Computed values

FeHf2N [R3m] by DFT-r2SCAN -> volume 14.5 Å³ per atom
NiO2 [I41/amd] by rev-vdW-DF2 -> volume 10.1 Å³ per atom
InV2O6 [C2/m] by DFT-PBEsol -> net moment 0.11 μB per atom
Ni7Mo [P-6m2], (0001) in-plane biaxial strain of -0.5% by DFT-HSE06 -> volume 10.9 Å³ per atom
LaHAt2 [R3m], using the LaFAt2 cell parameters by HSE06+D3 -> computed band gap 3.63 eV
Li3AsSe4 [P-43m] by DFT (LDA) -> volume 22.3 Å³ per atom
ZrCuN2 [P3m1] by PET-MAD-S 1.6 (machine-learned potential) -> bulk modulus 204 GPa
GaFe2U2 [P4/mbm] by PET-OMat-S (machine-learned potential) -> bulk modulus 143 GPa
Ga2Ru [P4/mmm] by DFT-PBEsol -> energy of formation -0.25 eV per atom [lab value: Ga2Ru (Fddd): formation enthalpy = -123 kJ/mol (powder, high-temperature direct synthesis calorimetry)]
cubic PbCsCl3 [Pm-3m], +1% strain applied along the [110] axis by DFT-r2SCAN -> energy relative to the unstrained cell 0.155 meV/atom, uniaxial stress, positive in tension 0.185 GPa
Ga3Ca2Sr2GeN4 [Pm], using the Sr2Ca2Si3GeN4 cell parameters by DFT-r2SCAN -> density of states within about 0.4 eV of the Fermi level 0.171 states/eV per atom
CdTl2GeS4 [I-42m] by GLLB-SC -> computed smallest direct gap 2.158 eV